First-principles data

Crystal, Space group, Case, Theory, Remark, ω_max(Γ) [cm-1], measured
Mg2Cd2ZnS5, I-4m2, -, r²SCAN, without LO-TO splitting, 401, -
MnPd2PtO6, Cmmm, -, MACE-MPA-0 (machine-learned potential), without LO-TO splitting, 616, -
bismuth oxytelluride (Bi2O2Te), I4/mmm, "+1.6% biaxial strain in the (110) plane, other dimensions held", r²SCAN, without LO-TO splitting, 388, -
tin ditelluride (SnTe2), R-3m, -, r2SCAN+D3(BJ), without LO-TO splitting, 184, -
In2AlPSb2, Cm, at 2 GPa, GGA-PBEsol, without LO-TO splitting, 423, -
C15 TaV2, Fd-3m, +1.6% biaxial strain in the (111) plane, r²SCAN, without LO-TO splitting, 354, -
Sr2IrRhN2, Pmmm, -, vdW-DF, without LO-TO splitting, 818, -
Cs3KAu2AsP, Pm, -2% biaxial strain in the (001) plane, GGA-PBEsol, without LO-TO splitting, 298, -
NbVMo2, P4/mmm, -, GGA-PBEsol, without LO-TO splitting, 284, -
Fr2Na3I2Br3, C2/m, -, GGA-PBEsol, without LO-TO splitting, 171, -
Zn4RhCu, I4/mmm, -, r²SCAN, without LO-TO splitting, 289, -
Si3GeSn2, I-4m2, -, DFT-LDA, without LO-TO splitting, 377, -
HfZr2TiO8, Cmmm, -, r²SCAN, without LO-TO splitting, 799, -
MgCd3Pb2O8, R-3m, -, GGA-PBEsol, without LO-TO splitting, 565, -
In2Al4P5As, P3m1, on the lattice of Ga2Al4P5As, GGA-PBEsol, without LO-TO splitting, 497, -
carbon disulphide (CS2), R-3c, -, rVV10, without LO-TO splitting, 1518, CS2 (Cmce): highest zone-centre phonon = 1530 cm⁻¹ (ATR infrared)
In2PBi, R3m, -, GGA-PBEsol, without LO-TO splitting, 300, -
calcium ferrite-type strontium indate, -, -2% biaxial strain in the (010) plane, GGA-PBEsol, without LO-TO splitting, 607, -
BaMgAg2Al, I-4m2, -, GGA-PBEsol, without LO-TO splitting, 230, -
SrBi2O4, R-3m, +3% uniaxial strain along [11-20], CHGNet 0.3.0+D3(BJ) (machine-learned potential), without LO-TO splitting, 630, -
zinc-blende SiGe, -, +2.4% uniaxial strain along [001], r²SCAN, without LO-TO splitting, 411, "Si0.5Ge0.5 (diamond-type random alloy, Fd-3m): highest zone-centre phonon = 490 cm⁻¹ (film, 300 K, Raman scattering)"
ZrZnGa, C2/m, -, GGA-PBEsol, without LO-TO splitting, 258, -
HfZrO, P3m1, -, GGA-PBEsol, without LO-TO splitting, 414, -
Sc2ZrSe4, Cmmm, -, GGA-PBEsol, without LO-TO splitting, 271, -